Calculated properties

LiCo2Ge (Fm-3m) by AM05 → V/N 10.5 Å3/atom [experiment: volume = 11.41 Å³/atom (diffraction)]
hexagonal FeGe (P6/mmm), +3% biaxial strain in the (10-10) plane by MACE-MPA-0 (machine-learned potential) → lowest zone-center optical phonon frequency (negative if imaginary) 93.28 1/cm
rhombohedral Ba2 Se1 Te1 (R$\bar{3}$m), cell parameters taken from Pb$_2$SeTe by r²SCANh → calculated smallest direct gap 2.099 eV
GaB3Sb3As (Pmm2) by LAK → V/N 20.1 Å3/atom
trigonal Na1 Rh1 S2 (P$\bar{3}$m1) by WC (remark: doubtful: it includes the strain energy of another functional's geometry) → formation energy per atom -0.82 eV/atom
trigonal Ca1 O6 Si1 Te1 (P312) by DFT (r2SCAN) (remark: doubtful) → phonon thermal conductivity along the c-axis at 300 K 5.899 W m-1 K-1
trigonal Hf3 S4 Se2 (P3m1) by SOGGA11 → hole eff. mass (directional harmonic avg.) 0.337 m0
InGa2AlSb4 (Cm) by DFT-LDA (remark: doubtful: the gap is so narrow that the bands may be inverted) → average electron effective mass 0.02 m0
monoclinic Ag4 S3 Te1 Ti1 (Cm) by hybrid DFT (HSE06) → V/N 24.3 Å3/atom
triclinic Hg1 Mn3 Te4 (P1), +1.5% [010] uniaxial strain by PBEsol+DMFT → long-time d-shell moment in the paramagnet (maximum over sites) 4.812 μB, largest instantaneous d-shell moment m$_{inst}$ 4.832 μB
tetragonal Li1 O4 Rb1 W1 (I$\bar{4}$), -2.4% [001] uniaxial strain by hybrid DFT (HSE06) → lowest zone-center optical phonon frequency (negative if imaginary) 69.61 1/cm
triclinic C2 F6 O3 (P$\bar{1}$), P = 1.5 GPa by rVV10 (remark: without LO-TO splitting) → ω$_{max}$(Γ) 1197 1/cm
monoclinic S1 Se1 Zn2 (C2) by DFT (r2SCAN) → V/N 21.1 Å3/atom
Hf2S (P63/mmc), -1.2% uniaxial strain along [11-20] by SCAN → calculated band gap 0.00 eV
orthorhombic Ir2 Sc1 Ti1 (Cmmm) by optB88-vdW → V/N 15.9 Å3/atom
tetragonal Ag1 H4 Mo1 N1 Se4 (I$\bar{4}$) by rVV10 → V/N 18.4 Å3/atom